First-principles data

crystal  symmetry  case  functional  remark  result  experiment
W7Sb8  Pmna  no spin  r2SCAN+rVV10  -  volume per atom 23 Å³ per atom  -
ZnInGaS4  I-4  -  HSE06  -  theoretical band gap 3.0 eV  -
Cu3VS3  P1  -  r2SCAN+rVV10  the magnetic order is undecided  max. atomic moment 1.73 μB; saturation magnetization 0.10 T; magnitude of the spin polarisation of the Fermi-level density of states 47 %  -
YSbSe4  Cc  -  r2SCAN+rVV10  -  theoretical band gap 1.2 eV  -
willemite-II Si3N4  I-43d  compare: structure  PBEsol  -  PBEsol equilibrium volume 9.61 Å³ per atom; PBEsol formation enthalpy ΔH_f at 0 K -1.135 eV atom⁻¹  Si3N4 (P63): formation enthalpy = -828 kJ/mol, or -1.226 eV/atom (powder, 298.15 K, fluorine combustion calorimetry); Si3N4 (P63/m): volume = 10.40 Å³/atom (295 K, diffraction)
Be5CN2  R-3m  -  r2SCAN  -  formation energy per atom -0.7 eV atom⁻¹  -
PdIrMn2  P4/mmm  double counting: fixed, kelvin: 600  r2SCAN+DMFT at 600 K with a fixed double counting, paramagnetic  -  DMFT-calculated electronic gap of the paramagnet 0.0 eV; largest screened local moment along one axis from paramagnetic DMFT 3.58 μB; maximum root-mean-square z component of the instantaneous local moment in DMFT 3.75 μB  -
NiY2SiO6  Pca21  -  r2SCAN+U  -  volume per atom 12 Å³ per atom  -